Calculations on an Ag dopant on a Pt site (Ag(Pt)) (site 1 of 4) in tetragonal Sc2Pt9Ni [#123] (1/18 substitution) with PBEsol yield a lattice constant a of 3.923 Å, a cell parameter along the c axis of 11.72 Å, a mean dopant–neighbour distance over the 12 closest atoms of 2.748 Å and a ΔV_atom/V_atom of 0.459 %.

With HSE06, we obtain for orthorhombic HgZn3STe3 [#38] a lattice constant a of 4.314 Å, a lattice parameter b of 8.580 Å and a cell parameter along the c axis of 12.15 Å.

Calculations on tetragonal MgLaGa2Al [#119] with PBEsol yield a near-Fermi-level density of states (DOS, window half-width ≈ 0.4 eV) of 0.437 states/eV per atom.

Calculations on a Pb dopant on an In site (Pb(In)) (site 1 of 2) in monoclinic YScInN3 [#5] (1/6 substitution) with LDA (remark: doubtful) yield a total magnetic moment per cell of 0.401 μ_B and a maximum site-projected spin moment of 0.079 μ_B.

Calculations on a Pb dopant on a Li site (Pb(Li)) (site 1 of 3) in monoclinic Li5ReO6 [#12] (1/20 substitution) with AM05 yield a total magnetic moment per cell of 0.998 μ_B and a maximum site-projected spin moment of 0.268 μ_B.

Calculations on monoclinic TiTa2Nb2 [#12] with PBEsol (remark: without LO-TO splitting) yield a highest optical phonon frequency at Γ of 187 1/cm.

With r2SCAN+rVV10, we obtain for rhombohedral cobalt(II) selenide [#166] a V/N of 18 Å³/atom. Measurements on CoSe (P63/mmc) find a volume of 15.12 Å³/atom (diffraction).

With r2SCAN+rVV10, we obtain for a neutral Cu interstitial in Na3TeH [Pm-3m] (40-atom cell, from the pure elements) (remark: doubtful) a formation energy E_f of 3.3 eV.

Calculations on a Sc dopant on a Ba site (Sc(Ba)) in triclinic Ba2LaRuO6 [#2] (1/6 substitution) with r2SCAN (remark: not the ground state) yield a total magnetic moment per cell of 8 μ_B and a maximum site-projected spin moment of 1.706 μ_B.

With HSE06, we obtain for the (100) facet of tetragonal Ti2Ag3 [#129] (6.7 Å thick film) a work function of 3.7 eV.

Calculations on neutral Si on the Mn site (Si(Mn)) (next to 8 Mn and 4 Si) in tetragonal Mn6GeSi [#123] (simulation box of 32 atoms) with r2SCAN (remark: doubtful: the cells may be in different spin or electronic states, so their differences needn't come from the stated change) yield a mean outward displacement of first-shell atoms from the defect site of -0.025 Å and a maximum host-atom displacement Δr_max of 0.097 Å.

With r2SCAN, we obtain for a neutral In monovacancy (V(In)) (site 3 of 5) in monoclinic In5Al3P8 [#8] (simulation box of 32 atoms) (remark: doubtful: the moment doesn't fit the electron count, so bands are partly filled on this k-mesh) a total magnetic moment per cell of 1.222 μ_B and a maximum site-projected spin moment of 0.445 μ_B.

Calculations on the (10-10) facet of trigonal Pt3Cu2 [#164] (4.7 Å thick film) with LDA (remark: doubtful: it includes the strain energy of another functional's geometry) yield a specific surface energy of 2.7 J/m².

With HSE06, we obtain for orthorhombic CdSn7O8 [#25] a near-Fermi-level density of states (DOS, window half-width ≈ 0.4 eV) of 0.078 states/eV per atom.

With r2SCAN, we obtain for a Sn dopant on a Ge site (Sn(Ge)) in tetragonal BaPdSiGe2 [#107] (1/10 substitution) a near-Fermi-level density of states (DOS, window half-width ≈ 0.4 eV) of 0.337 states/eV per atom.

Calculations on the (110) facet of tetragonal Nb5Cu [#123] (9.3 Å thick film) with SG4 (remark: doubtful: it includes the strain energy of another functional's geometry) yield a specific surface energy of 2.4 J/m².

Calculations on a Pd dopant on an Ag site (Pd(Ag)) (site 4 of 9) in trigonal Au3Ag9Sn4 [#156] (doped with 11.1% palladium) with BLYP yield a near-Fermi-level density of states (DOS, window half-width ≈ 0.4 eV) of 0.357 states/eV per atom.

Calculations on the (10-10) surface of Sc3CoIn3Ge2 [P-62m] (18.2 Å film) with LDA yield a near-Fermi-level density of states (DOS, window half-width ≈ 0.2 eV) of 0.422 states/eV per atom.

With PBEsol, we obtain for cubic LiLuNiGe [#216] an incompressibility of 105 GPa.

With r2SCAN, we obtain for rhombohedral Cd3Zn2SSe4 [#160] a m_e* of 0.11 m_0.

Calculations on the (11-20) facet of trigonal SrRuOsO6 [#149] (10.5 Å thick film) with mBEEF (remark: doubtful) yield a maximum site-projected spin moment of 1.570 μ_B.

With MGGAC, we obtain for the (100) facet of tetragonal Ti2PtSi2 [#127] (6.2 Å thick film) an electron affinity (EA) of 4.1 eV.

Calculations on monoclinic MgIrZn [#12] with HSE06 yield a near-Fermi-level density of states (DOS, window half-width ≈ 0.4 eV) of 0.401 states/eV per atom.

Calculations on the (110) facet of tetragonal Ca2LaZn3 [#123] (10.2 Å thick film) with HSE12s (remark: doubtful: it includes the strain energy of another functional's geometry) yield a specific surface energy of 0.7 J/m².